tetragonal molybdenum disilicide was studied in PBEsol, where its average DOS within approximately ±0.2 eV of the Fermi level equals 0.084 states/eV per atom.

NbP (niobium phosphide) in I41md, tetragonal (+3% biaxial strain parallel to (110), zero out-of-plane strain) was studied in PBE, where its lowest q = 0 optical phonon frequency ν_opt (minus sign if imaginary) equals 165.3 cm^-1.

Within PBEsol, ordered PtNiGe0.25Si1.75 in Pm, monoclinic (-3.6% biaxial strain parallel to (001), zero out-of-plane strain) is found to have an average DOS within approximately ±0.4 eV of the Fermi level of 0.291 states/eV per atom, an E(ε) − E(0) of 53.60 meV atom⁻¹ and an average in-plane stress (tensile positive) of -19.17 GPa.

Within PBE, Ag2KPS4 in I-42m, tetragonal is found to have a lowest q = 0 optical phonon frequency ν_opt (minus sign if imaginary) of 24.07 cm^-1.

Within PET-MAD-S 1.6 (machine-learned potential), Tl2Ag2AsCl in Pmn21, orthorhombic (ε_[001] = -1%, uniaxial) is found to have an E(ε) − E(0) of 0.184 meV atom⁻¹ and a stress along the uniaxial loading direction (positive for tension) of -0.218 GPa.

ZnMg2STe2 in P3m1, trigonal was studied in MACE-MPA-0+D3(BJ) (machine-learned potential), where its enthalpy of formation equals -0.72 eV per atom.

Within LDA, TaMoS3Se in P3m1 (+2% uniaxial strain along [1-100]) is found to have a V/N of 18.4 Å³ per atom.

Within PET-MAD-S 1.6 (machine-learned potential), PbZrO3 (lead zirconate) in P4mm, tetragonal (+2% isotropic strain within the (001) plane) is found to have a V/N of 14.9 Å³ per atom. Experimentally, unstrained PbZrO3 (Pbam) has a volume of 14.25 Å³/atom (300 K, diffraction).